Computed values

[rev-vdW-DF2] ScRhNiZn in F-43m: average DOS within approximately ±0.4 eV of the Fermi level = 0.483 states/eV per atom
[r2SCAN] FePt3Ni3 in R3m: net magnetization = 0.88 μB per atom
[r²SCAN+D3(BJ)] Sr2Zn2Sb2O in P63/mmc, neutral O vacancy, 42-atom cell, from the pure elements: E_form = 4.14 eV
[SevenNet-l3i5 (machine-learned potential)] La3ZnAl3Si2(10-10) surface in P-62m, thickness t = 6.2 Å: γ_surf = 0.88 J m⁻²
[PBEsol] Cu7Zn in Fm-3m, neutral Cu vacancy (next to 10 Cu and 2 Zn), 32-atom cell, Cu-rich growth conditions: E_form = 1.12 eV
[r2SCAN] SrAgBiSe3 in P21/m, (010) surface, 8.4 Å film: γ_surf = 0.47 J m⁻²
[HSE06+D3] BaSbSe2F in P21/c, 2D sheet, 2L: calculated band gap Eg = 2.04 eV
[r²SCAN+D3(BJ)] Cu2VSe4 in P-42m: calculated band gap Eg = 0.00 eV
[PET-MAD-S 1.6+D3(BJ) (machine-learned potential)] In3GaTeSe2S in P2/m: G_VRH = 16.64 GPa, Young's modulus (Voigt–Reuss–Hill average) = 42.03 GPa, highest zone-center phonon frequency of the computed cell = 275.8 cm-1, enthalpy of mixing ΔH_mix from the P2/m end members Ga4TeSe2S and In4TeSe2S = 27.30 meV/atom, νH = 0.263
[r²SCAN+D4] Ca2SCl2 in R-3m: average electron effective mass = 0.83 m_0
[PBEsol] CuCrS2(11-20) surface in R3m, thickness t = 5.2 Å: electron work function = 4.98 eV
[r2SCAN] SnZrS3(010) surface in Pnma, thickness t = 3.7 Å: calculated band gap Eg = 2.28 eV; vs expt.: bulk SnZrS3 (Pnma): band gap = 1.16 eV (powder, optical measurement)